crystal & space group & observed & method & remark & net spin moment [μB/atom] \\
\hline
thallium bismuth telluride (TlBiTe$_2$) & R$\bar{3}$m & - & hybrid DFT (HSE06) & - & 0.00 \\
K2NaAlF6 & Fm-3m & - & r2SCAN+rVV10 & - & 0.00 \\
Cs$_2$PbSn & Cmm2 & - & DFT (r2SCAN) & - & 0.00 \\
Mg$_4$Co$_2$GeO$_8$ & I4/mmm & - & hybrid DFT (HSE06) & - & 0.00 \\
KNiRuF$_7$ & Imma & - & DFT (r2SCAN) & the magnetic order is undecided & 0.00 \\
C14 FeBe2 & P63/mmc & net moment 0.647 μB/atom (at 5 K, by magnetisation measurements) & DFT-PBE & - & 0.60 \\
YbIrGe & P4/nmm & - & DFT (r2SCAN) & - & 0.00 \\
KFeTi$_2$O$_6$ & Imm2 & - & DFT (r2SCAN) & - & 0.00 \\
LiCd2InS4 & Cm & - & hybrid DFT (HSE06) & - & 0.00 \\
VMoMn & I4mm & - & DFT (r2SCAN) & - & 0.00 \\
Sr3MnNb2O9 & P-3m1 & - & r2SCAN+U & - & 0.00 \\
Bi$_2$Sc$_2$Hf$_3$S$_{12}$ & R3 & - & r2SCAN+rVV10 & - & 0.00 \\
Na7Mn2Cl8F3 & R-3m & - & DFT (r2SCAN) & - & 0.00 \\
lithium strontium germanate (Li$_2$SrGeO$_4$) & Pc & - & hybrid DFT (HSE06) & - & 0.00 \\
Ta$_4$PtP & P4/mcc & - & DFT (r2SCAN) & - & 0.00 \\
LuFe$_3$Co$_2$ & P6/mmm & - & DFT-PBE & - & 1.67 \\
Rb$_3$MnO$_4$ & P2$_1$/m & - & r2SCAN+U & the magnetic order is undecided & 0.25 \\
BaCuBS$_3$ & P2$_1$/c & - & DFT (r2SCAN) & - & 0.00 \\
Cs3Na2Cl5 & P4/mmm & - & r2SCAN+rVV10 & - & 0.00 \\
BaCu2SnSe4 & Ama2 & - & HSEsol & - & 0.00 \\
Pr6O8(O2) & P1 & - & DFT (r2SCAN) & 4f moments left out & 0.00 \\
KLi$_2$Bi & Fm$\bar{3}$m & - & hybrid DFT (HSE06) & - & 0.00 \\
Bi$_2$TiO$_5$ & Cmc2$_1$ & - & DFT-PBE & - & 0.00 \\
Ag$_3$NbTe$_4$ & P$\bar{4}$3m & - & DFT (r2SCAN) & - & 0.00 \\